{"formula": "tetragonal Au₄V", "sg": "I4/m", "case": "(121) surface", "xc": "r2SCAN", "surface energy [J/m2]": 1.06}
{"formula": "monoclinic CoO₂", "sg": "C2/m", "xc": "HSE06, on the structure from r2SCAN+U, of the electrons alone, at long wavelengths", "refractive index in HSE06": 3.031, "birefringence in HSE06": 0.091}
{"formula": "cubic Cu₄Te₄Zr", "sg": "P4̄3m", "case": "temperature: 300", "xc": "Boltzmann equation in r2SCAN", "mean lattice thermal conductivity at 300 K by the Boltzmann equation in r2SCAN [W/(m K)]": 3.58, "lattice thermal conductivity in its worst direction at 300 K by the Boltzmann equation in r2SCAN [W/(m K)]": 3.58, "ratio of the best direction's lattice thermal conductivity to the worst's at 300 K by the Boltzmann equation in r2SCAN": 1.00, "mean width of the phonons, as a share of their frequency, in r2SCAN at 300 K [%]": 2.6}
{"formula": "cubic ordered In₀.₇₅Al₀.₂₅P", "sg": "P4̄3m", "experiment": "In0.75Al0.25P (alloy, P63mc): band gap = 2.05 eV (nanostructure, 300 K, cathodoluminescence)", "xc": "HSE06", "computed band gap [eV]": 2.02}